[PBE+D4] trigonal caesium antimony bromide [P-3m1, No. 164]: volume = 38.2 Å³ per atom [observed: volume 37.80 Å³/atom (diffraction)]
[DFT (PBE)] W2MoTe2SSe3, ultrathin sheet, +0.75% in-plane biaxial strain: mean electron mass = 0.43 electron masses